Calculated properties

Formula & Symmetry & System & Method & Remark & Result & measured \\
\hline
C10H10FeN4O10 & P-1 & at 1.5 GPa & optB88-vdW & - & largest spin moment on one atom 3.574 μB & - \\
LiLa2FeO6 & R-3 & -0.75% uniaxial strain along [0001] & WC & not the ground state & largest spin moment on one atom 2.280 μB & - \\
α-MoNiO4 & - & +1.6% biaxial strain in the (001) plane & DFT (PBEsol) & - & largest spin moment on one atom 1.526 μB; energy relative to the unstrained cell 4.087 meV/atom; mean in-plane stress, positive in tension 3.375 GPa & unstrained MoNiO4 (C2/m): ordered moment = 1.62 μB (for Ni, 1.5 K, neutron powder diffraction) \\
UYO4 & I41/amd, no. 141 & - & HSE06 hybrid DFT & - & largest spin moment on one atom 0.886 μB & - \\
RuAg2Cu3 & P3m1 & +1.2% biaxial strain in the (0001) plane & r2SCAN meta-GGA & doubtful & largest spin moment on one atom 1.079 μB & - \\
double perovskite CoFeLa2O6 & R-3, no. 148 & -2.25% uniaxial strain along [0001] & BLYP & - & largest spin moment on one atom 3.537 μB & - \\
Fe2Cu2TeO6 & C2/m, no. 12 & - & HSE06 hybrid DFT & - & largest spin moment on one atom 3.590 μB & - \\
PdCoSrO6 & P-31m, no. 162 & +2% uniaxial strain along [0001], other dimensions held & r2SCAN meta-GGA & - & largest spin moment on one atom 1.136 μB; uniaxial stress, positive in tension 2.295 GPa & - \\
Eu3SnSeTe3 & R3m & - & r2SCAN meta-GGA & - & largest spin moment on one atom 6.950 μB & - \\
CrAsSe4 & C2/m & spins 120° spiral & HSE06 hybrid DFT & - & largest spin moment on one atom 2.940 μB & - \\
MoRb2OCl5 & I4mm, no. 107 & +2% biaxial strain in the (110) plane & DD-r2SCANH & - & largest spin moment on one atom 0.942 μB & - \\
BaFeSeO6 & C2 & spins up-down-up-down & DFT (PBEsol) & - & largest spin moment on one atom 1.631 μB; energy relative to the parallel start 18.96 meV per Fe atom & - \\
GdOCl & P4/nmm & -3% uniaxial strain along [001] & optB86b-vdW+U+SOC & - & largest spin moment on one atom 6.803 μB; largest orbital moment on one atom, in size 0.009 μB & - \\
C4H10Br2CuN10 & P-1 & at 8 GPa & rVV10 & - & largest spin moment on one atom 0.519 μB & - \\
VTa2O6 & P42/mnm, no. 136 & +3% biaxial strain in the (001) plane & SCAN & not the ground state & largest spin moment on one atom 2.465 μB; median energy of the optical transitions 5.250 eV & - \\
Mn2GeCl6 & C2/m, no. 12 & spins 90° spiral & DFT-LDA & - & largest spin moment on one atom 4.354 μB; energy relative to the parallel start -28.14 meV per Mn atom & - \\
K2ReF6 & P-3m1 & - & PBEsol+SOC & - & largest spin moment on one atom 2.333 μB; largest orbital moment on one atom, in size 0.159 μB & - \\
NiMn2O2F5 & P-1, no. 2 & - & r2SCAN meta-GGA & - & largest spin moment on one atom 3.780 μB & - \\
VSe5 & Cmcm, no. 63 & spins ferromagnetic & HSE06+D3(BJ) & - & largest spin moment on one atom 1.374 μB & - \\
CrRbSe2O8 & P-3, no. 147 & spins up-up-down & HSE06 hybrid DFT & - & largest spin moment on one atom 2.837 μB; energy relative to the parallel start -1.084 meV per Cr atom & - \\
CrScNa2Se4 & P2/m, no. 10 & spins 120° spiral & HSE06 hybrid DFT & - & largest spin moment on one atom 3.118 μB; energy relative to the parallel start 17.40 meV per Cr atom & - \\
CeK3As2S8 & P21/c, no. 14 & - & MVS & - & largest spin moment on one atom 1.097 μB & - \\
CrLiCs2H6 & P-3m1, no. 164 & - & CAM-B3LYP & - & largest spin moment on one atom 2.963 μB & - \\
Co2PtSc & P4/mmm, no. 123 & spins 90° spiral & HSE06 hybrid DFT & - & largest spin moment on one atom 1.782 μB & - \\
MnTiF6 & Fm-3m & -1.5% biaxial strain in the (111) plane, other dimensions held & optB88-vdW & - & largest spin moment on one atom 4.499 μB & - \\
V2ErCs3O8 & P-3m1, no. 164 & - & r2SCAN meta-GGA & - & largest spin moment on one atom 2.895 μB & - \\
CoCaF5 & C2/m, no. 12 & - & TASK & - & largest spin moment on one atom 3.292 μB & - \\
SnIr2Mn & Fm-3m, no. 225 & on the lattice of MnIr2Ga & r2SCAN meta-GGA & - & largest spin moment on one atom 3.826 μB & - \\
Fe3SiTe2 & P63/mmc & - & HSE03 & - & largest spin moment on one atom 3.093 μB & - \\
U3O8 & Cmmm, no. 65 & +0.75% biaxial strain in the (010) plane & r2SCAN meta-GGA & - & largest spin moment on one atom 1.049 μB; energy relative to the unstrained cell 1.729 meV/atom; mean in-plane stress, positive in tension 2.837 GPa & - \\
MnCaNa2P2O8 & P-3m1, no. 164 & - & HSE06 hybrid DFT & - & largest spin moment on one atom 4.603 μB & - \\
CrCdTlCl6 & P312, no. 149 & - & HSE06 hybrid DFT & - & largest spin moment on one atom 2.943 μB & - \\